First-principles data

Formula  Space group  Case  measured  Method  Remark  Result
Ruddlesden-Popper K₃Zn₂F₇  -  -  -  r2SCAN  -  density 3.66 g/cm³; energy above competing phases -1 meV/atom; cohesive energy 3.83 eV/atom
GaP doped to 10^16.72 cm⁻³ with zinc and grown at 1000 °C with the anion chemical potential a fraction 0.48 of the way from the anion-poor to the anion-rich limit  -  -  -  VASP (PBEsol with hybrid band edges)  in holes, at the solubility limit  log10 of the doping limit per cm³ 19.44
BiCd₂O₂(PO₄)  Cc  -  -  a hybrid's calculation of manganese's light (HSE06 ΔSCF on r2SCAN+U's structure, scaled to measurement)  -  energy of Mn²⁺'s emission 1.84 eV
NbPt  Cmcm  (110)-oriented surface  -  PBE  -  work function 4.19 eV
RhTaF₈  P1̄  -  -  r2SCAN+rVV10  -  computed least direct gap 1.75 eV
KY₂Ga₆  P6/mmm  (0001)-oriented surface  -  PBE  -  work function 1.55 eV
TlMgCl₃  Pnma  -  -  r2SCAN+rVV10  -  density 4.62 g/cm³; energy above competing phases 11 meV/atom; cohesive energy 3.46 eV/atom
ScBeAlC₂  P3m1  -  -  r2SCAN  -  magnetic moment 0.00 μB per atom
ZnAu₂I₄  I4₁/a  -  -  HSE06  -  computed band gap 2.72 eV
Si: silicon with 2 Sn added and 3 Si removed, structure 17d378  -  -  -  Ours   (PBEsol)  -  energy from the start -0.53 eV
polycrystalline Al containing 1% Y (grain size 200 nm, Σ5(310) boundaries)  -  -  -  Ours   (PBE) with saddles  -  segregation energy -1.39 eV
LiIn(IO₃)₄  P1̄  -  band gap 4.27 eV (optical diffuse reflectance)  HSE06+D3  -  computed least direct gap 4.81 eV; density 5.18 g/cm³; energy above competing phases -7 meV/atom
LiYSn  F-43m  -  -  PBE  -  density 4.14 g/cm³; cohesive energy 3.45 eV/atom
Zn₂P₂O₇  P2₁/c  -  Zn2P2O7 (C2/c): formation enthalpy -600 kcal/mol (single crystal, 298.15 K)  r2SCAN  -  formation energy -2.18 eV per atom
NbO₂Br  P2₁/m  -  -  r2SCAN+rVV10  -  density 4.91 g/cm³; energy above competing phases -11 meV/atom; cohesive energy 5.86 eV/atom
CsIr2As2  I4/mmm  (001) surface  -  r2SCAN+rVV10  -  surface energy 0.48 J/m²
1.4 µm of Ga3InP4, doped to 3e16 cm⁻³  -  -  -  VASP (mBJ)  an upper limit  log10 of the tunnelling current at breakdown -20 A/cm²
Lu₂Si₂O₇  C2/m  -  -  r2SCAN  without LO-TO splitting  highest zone-center phonon 1106 cm⁻¹
HfZr2  C2/m  (40-1) surface  -  r2SCAN  -  surface energy 1.94 J/m²
NV⁻ in 3C-SiC with back Sn+Sn+Sn at (−2, −2, −2)% strain, 3.9% ¹³C and 0.5% ²⁹Si  -  -  -  r2SCAN hyperfine tensors  -  nuclear memories per centre 0.508
Cs₂SiS₃  C2/m  -  -  HSE06  -  computed least direct gap 4.10 eV
TbTh₂Al₆  Cmmm  -  -  r2SCAN  4f levels left out  computed band gap 0.00 eV
O3-NaCoO₂  -  -  -  HSE06  -  computed least direct gap 4.23 eV
LaNiAl  C2/m  (001) surface  -  RPBE  on (001), nearest to Al and Ni  barrier to splitting gaseous N2 in RPBE 0.21 eV
H in Ir doped with 10000 ppm Ru under +0.75 GPa at T = 480 °C  -  -  -  VASP (PBEsol)  positive pressure is hydrostatic tension  migration barrier 0.507 eV; trap's binding energy 0.0708 eV; log10 of the apparent Sieverts' constant in mol/(m³ Pa^½) -5.55; log10 of the permeability in mol/(m s Pa^½) -15.50
Sn in Al44Ga4N48  -  -  -  VASP (PBEsol, Makov-Payne)  -  (+/−) depth 0.533 eV; optical ionisation energy 1.75 eV
HfO2: monoclinic HfO2 with 4 O added, structure 84009b  -  -  -  Ours   (PBEsol)  -  energy from the start -0.19 eV
MgZnO2  R-3m  -  -  r2SCAN  -  electronic permittivity by r2SCAN 3.69
Rh on 1-plane ZnS on Ge(110)  -  -  -  PBEsol  -  work of separation 1.60 J/m²; pinning slope S 0.19
Li₂Si₂O₅  Ccc2  -  -  r2SCAN+rVV10  -  magnetic moment 0.00 μB per atom
YPtSb  F-43m  (111) surface  -  r2SCAN  may be polar  surface energy 1.48 J/m²
BaAlF₅  P2₁  -  BaAlF5 (α, orthorhombic, P212121): density 4.53 g/cm³ (powder)  r2SCAN  -  density 4.64 g/cm³; energy above competing phases -2 meV/atom; cohesive energy 5.50 eV/atom